Calculated properties

1. Ni3Ga2As (Pnma), (011) surface, no spin: r2SCAN E_vac − EF 4.8 eV
2. MnFePd2 (P4/mmm), (101) surface: r2SCAN E_vac − EF 4.2 eV
3. W3Al(111) (Pm-3n): r2SCAN E_vac − EF 4.3 eV
4. V3PdAu2(001) (C2/m): r2SCAN E_vac − EF 4.6 eV
5. Mn3Sn(111) (Pm-3m): r2SCAN E_vac − EF 4.2 eV
6. Mn2NbSn(331) (Fm-3m): r2SCAN+rVV10 E_vac − EF 4.5 eV
7. Sc12Ni5In(111) (Immm), no spin: r2SCAN E_vac − EF 3.6 eV
8. Zr2Nb2C3 (C2/m), (201) surface: r2SCAN E_vac − EF 3.5 eV
9. Mn3Al5(116) (I4/mmm): r2SCAN E_vac − EF 4.4 eV
10. Zr4IrSi4 (C2/m), (11-2) surface: r2SCAN E_vac − EF 4.4 eV
11. Mn2Cu3Ga(11-23) (R-3m): r2SCAN E_vac − EF 4.4 eV
12. Co2TiIn(111) (P4/mmm): r2SCAN E_vac − EF 4.2 eV
13. MnGaSi(210) (Pnma), no spin: r2SCAN E_vac − EF 4.3 eV
14. TiNbMn4SnSb(211) (P4/mmm): r2SCAN E_vac − EF 3.6 eV
15. TaCo6Ni(112) (P4/mmm): r2SCAN E_vac − EF 4.9 eV
16. Y2Rh3AuHg2(110) (Cmmm): r2SCAN+rVV10 E_vac − EF 4.3 eV
17. Fe3Co4(11-2) (C2/m): r2SCAN E_vac − EF 4.9 eV
18. RbRh2F6(111) (Fd-3m): PBEsol E_vac − EF 3.9 eV
19. Nb5MoBiSb(210) (Pmm2): r2SCAN E_vac − EF 4.0 eV
20. Ti2CrMn(110) (Fm-3m): r2SCAN E_vac − EF 4.4 eV
21. Fe2CoPd(331) (Fm-3m): r2SCAN E_vac − EF 4.4 eV
22. Mg2NbN3(10-12) (P-3m1): r2SCAN E_vac − EF 3.7 eV
23. Ni2Pd3(105) (I4/mmm): r2SCAN E_vac − EF 4.8 eV
24. 2H-NbSe2(0001) (P63/mmc): r2SCAN+rVV10 E_vac − EF 5.6 eV; vs expt.: NbSe2 (P63/mmc): work function 5.9 eV
25. Ni3Pd4(107) (I4/mmm): r2SCAN E_vac − EF 4.8 eV
26. Y2BiSe (P63/mmc), (21-30) surface: r2SCAN E_vac − EF 3.3 eV
27. FeNi2Ge3(010) (Pnma): PBEsol E_vac − EF 4.6 eV
28. Nb4V12BeSiB8(112) (P4/mcc): r2SCAN E_vac − EF 3.9 eV
29. NbCr2C2(01-11) (P-3m1): r2SCAN E_vac − EF 3.9 eV
30. Zr4PtSi4 (C2/m), (10-1) surface: r2SCAN E_vac − EF 3.5 eV
31. MnCr2VTe4(111) (P-1): r2SCAN E_vac − EF 4.9 eV
32. Ta2ReSi (P42/nbc), (110) surface: r2SCAN E_vac − EF 4.4 eV